Calculated properties

[RPBE] AgAlTe2 (I-42d, No. 122): lattice constant a = 6.513 Å, lattice constant c = 12.330 Å; vs experiment: a = 6.308, c = 11.854 Å (chalcopyrite)
[HSE06] DyVO4 (I41/amd): formation energy = -3.2 eV/atom
[vdW-DF-cx] CrBr3 (R-3) (remark: without LO-TO splitting): highest zone-center phonon frequency = 296 cm-1; vs experiment: highest zone-centre phonon = 278 cm⁻¹ (rhombohedral BiI3 type, single crystal, Raman spectroscopy)
[AM05] Cs2CO3 (P2_1/c, No. 14): computed least direct gap = 3.30 eV
[B3LYP] zircon (ZrSiO4): bulk modulus = 217 GPa; vs experiment: bulk modulus = 227 GPa (zircon, single crystal, linear P-V fit, static compression XRD)
[RPBE] AlBr3 (P2_1/c, No. 14) (remark: it relaxed far from the starting structure): volume = 57 Å³/atom; vs experiment: volume = 33.86 Å³/atom (diffraction)
[SCAN] Ag2MoI4O14 (C2/c): formation energy = -0.7 eV/atom
[B3LYP] antifluorite Mg2Si: highest phonon at Γ with LO-TO splitting = 348 cm⁻¹, LO phonon at Γ = 348 cm⁻¹; vs experiment: zone-centre LO phonon = 350 cm⁻¹ (300 K, free-carrier Drude term subtracted, dispersive Fourier reflection spectroscopy)
[r²SCAN+D4] double perovskite Sr2YTaO6: volume = 14 Å³/atom; vs experiment: volume = 14.04 Å³/atom (293 K, diffraction)
[r²SCAN+rVV10] Zn3In2S6 (P3m1): lattice constant a = 3.859 Å, lattice constant c = 18.157 Å; vs experiment: a = 3.87, c = 18.9 Å (X-ray diffraction)
[r²SCAN+D3] Na2Mg(CO3)2 (R-3): formation energy = -2.1 eV/atom
[PBE+D3] K4Ge(P2S6)2 (C2/c): formation energy = -0.7 eV/atom
[BEEF-vdW] zinc blende InP: longitudinal speed of sound = 4.66 km/s, transverse speed of sound = 2.59 km/s, Debye temperature = 285 K; vs experiment: longitudinal speed of sound = 4.99 km/s, transverse speed of sound = 3.103 km/s (zincblende, 300 K, one of two shear modes), Debye temperature = 425 K
[HSEsol] geikielite (MgTiO3): elastic constant C33 = 295 GPa, elastic constant C44 = 89.3 GPa, elastic constant C66 = 104 GPa
[B3LYP] calcite-type CoCO3: isotropic shear modulus = 56.4 GPa, isotropic Young's modulus = 147 GPa, isotropic Poisson's ratio = 0.299, elastic constant C11 = 243 GPa, elastic constant C12 = 105 GPa, elastic constant C13 = 71.9 GPa
[revPBE] BaIn2O4 (P2_1/c, No. 14): lattice constant a = 10.644 Å, lattice constant b = 5.958 Å, lattice constant c = 14.792 Å, cell angle β = 110.34 degrees
[r²SCAN0] spinel ZnGa2O4 (Fd-3m, No. 227), on the r2SCAN structure: computed least direct gap = 5.74 eV
[HSE06, corrected for spin-orbit coupling] cubic perovskite TlMnCl3 (Pm-3m): computed band gap = 4.8 eV
[r²SCAN+D3] ZrCl4 (P2/c): lattice constant a = 6.340 Å, lattice constant b = 7.387 Å, lattice constant c = 6.233 Å, cell angle β = 109.02 degrees; vs experiment: a = 6.361, b = 7.407, c = 6.256 Å (X-ray diffraction, on the paper's own axes)
[r2SCAN] Ni2TiIn (Fm-3m, No. 225): cohesive energy = 4.45 eV per atom
[PET-OMATPES (a learned potential that was trained on r²SCAN), at its own relaxed structure and not DFT's] MnP-type IrSi: formation energy = -0.7 eV/atom; vs experiment: formation enthalpy = -134 kJ/mol (298 K)
[r²SCAN with independent particles and HSE06's gap, where absorption reaches 1 per μm] ilmenite NaBiO3 (R-3), on the r2SCAN structure (remark: by direct transitions alone, 0.22 eV above the indirect gap): computed optical gap = 2.86 eV; vs experiment: band gap = 2.62 eV
[SCAN] KCu3S2 (C2/m, No. 12): volume = 18 Å³/atom; vs experiment: volume = 18.23 Å³/atom (diffraction)
[vdW-DF3-opt2] monoclinic GaTe: formation energy = -0.3 eV/atom; vs experiment: formation enthalpy = -78.8 kJ/mol, or -0.40835 eV/atom (298 K, calorimetry)
[revTPSS] cubic ZrW2O8 (P2_13, No. 198): bulk modulus = 94 GPa; vs experiment: bulk modulus = 104.3 GPa (0 K, resonant ultrasound)
[HSEsol] orthorhombic SrPbO3: computed band gap = 1.5 eV; vs experiment: band gap = 1.76 eV (optical)
[HSE06] AgIO3 (Pca21), on the r2SCAN+rVV10 structure: computed band gap = 3.8 eV; vs experiment: band gap = 3.4 eV (approximate value)
[HSEsol] B2 PdAl (Pm-3m): formation energy = -1.0 eV/atom; vs experiment: PdAl (phase not stated): formation enthalpy = -180 kJ/mol
[PBE+D3] BiNbO4 (Pnna, No. 52): electronic permittivity = 6.10
[PBE0] Ba3Er2P4S16 (Pbcn): volume = 25 Å³/atom; vs experiment: volume = 24.56 Å³/atom (293 K, diffraction)
[LDA] beta-Nb3Br8: lattice constant a = 6.953 Å, lattice constant c = 37.892 Å; vs experiment: a = 7.08, c = 38.975 Å (β)
[LDA] Na6Si3OS8 (P2_1/c, No. 14): lattice constant a = 6.645 Å, lattice constant b = 14.074 Å, lattice constant c = 17.078 Å, cell angle β = 112.73 degrees